DFT results

1. Sb4S3Te3 in P2/m, monoclinic: MACE-MPA-0+D3(BJ) (machine-learned potential) compression modulus 31 GPa
2. SnCuNb2 in P4/mmm, tetragonal, neutral Sn-site vacancy (V_Sn), pure-element reservoirs, 32-atom supercell: r2SCAN+SOC (remark: doubtful: it includes the strain energy of another functional's geometry) formation energy 3.4 eV
3. RuMoHf2 in P4/mmm, tetragonal: GGA-PBEsol compression modulus 194 GPa
4. Pt10GeSi4 in P-1: r²SCAN density of states within about 0.4 eV of the Fermi energy 0.229 states/eV per atom
5. In2BiSbTe4 in P2/m, neutral Sb vacancy, 32-atom cell, from the pure elements: SOGGA (remark: doubtful) formation energy 0.1 eV
6. SnTiZr in P-62m, hexagonal: PET-MAD-S 1.6 (machine-learned potential) Hill-averaged shear modulus G_H 46.76 GPa, isotropic Young's modulus in the Voigt–Reuss–Hill (VRH) scheme 122.1 GPa, second-order elastic constant C11 161.4 GPa, second-order elastic constant C12 74.13 GPa, second-order elastic constant C13 84.25 GPa, second-order elastic constant C33 133.7 GPa
7. MgCN2 in P6_3/mmc, hexagonal, (11-20) facet, 4.9 Å thick: GGA-PBEsol surface energy per unit area 0.8 J/m^2
8. In3Mg4 in P6_3/m, hexagonal, (0001) facet, 5.3 Å thick: r²SCAN calculated band gap E_g 0.0 eV
9. Sc6PtCu5 in Cmmm: HSE03 density of states within about 0.4 eV of the Fermi energy 0.561 states/eV per atom
10. Cr3CAs in Cmcm: r²SCAN (remark: not the ground state) density of states within about 0.2 eV of the Fermi energy 0.623 states/eV per atom, degree of spin polarisation around E_F 29.35 %, largest on-site spin moment 1.958 Bohr magnetons
11. Pd2PtTe6 in R-3, rhombohedral: HSE06 calculated band gap E_g 0.0 eV
12. OsHfP in P31m, trigonal, neutral Os-site vacancy (V_Os), 27 atoms per supercell: r²SCAN density of states within about 0.4 eV of the Fermi energy 0.381 states/eV per atom
13. BSi2P in I-42d, tetragonal: r²SCAN cell volume per atom 15 Å³/atom
14. Al2Ga3InP6 in C2, monoclinic: N12-SX calculated band gap E_g 2.5 eV
15. Al3Pd5 in Pbam, orthorhombic, Au substituting for Pd (Au_Pd) (next to 5 Al and 7 Pd), 1/20 substitution: GGA-PBEsol density of states within about 0.4 eV of the Fermi energy 0.343 states/eV per atom
16. ZnSrO2 in Pnma, orthorhombic, (100) facet, 5.8 Å thick: HSE03 (remark: doubtful: the cells may differ in a second way, such as a distortion that only some of them made, so their differences needn't come from the stated change) calculated E_g (direct) 2.752 eV; vs experiment: ZnSrO2 (Pnma): band gap = 3.95 eV (nanostructure, optical absorption edge)
17. NiTi3 in Cmcm, orthorhombic, (001) facet, 6.1 Å thick: GGA-PBEsol surface energy per unit area 2.2 J/m^2
18. ZrYHCl in R3m, rhombohedral: GGA-PBEsol heat of formation -0.8 eV/atom
19. MoN in P63/mmc, La substituting for Mo (site 1 of 2), 1 in 16: r²SCAN density of states within about 0.4 eV of the Fermi energy 0.381 states/eV per atom
20. SnSrO3 in Imma, orthorhombic: DD-RSH-CAM calculated widest band gap in the vicinity of the Fermi level 4.586 eV, calculated electronic gap between occupied and empty levels 4.586 eV; vs experiment: SnSrO3 (perovskite, Pnma): optical gap = 4.06 eV
21. Mo5Nb4 in I4/mmm, tetragonal, Zr substituting for Nb (Zr_Nb), 1/12 substitution: GGA-PBEsol substitution energy 0.4 eV
22. Pb8S3Se3Te2 in Pm, monoclinic, Sn substituting for Pb (Sn_Pb) (site 1 of 8), 1/16 substitution: HSE06 substitution energy 0.4 eV
23. Ni5Rh4, (100)-oriented film, ~8 Å thick ({110} of the parent cubic lattice), outermost Ni replaced by Pt: GGA-PBEsol net magnetic moment μ 0.5 μB per atom
24. AlGa3P4 in C222_1, orthorhombic, In substituting for Al (In_Al), 1/8 substitution: r²SCAN lattice constant a 10.95 Å, unit cell dimension b 10.94 Å, lattice parameter c 5.471 Å, mean dopant–neighbour distance over the 4 closest atoms 2.508 Å, relative variation of the volume per atom 0.716 %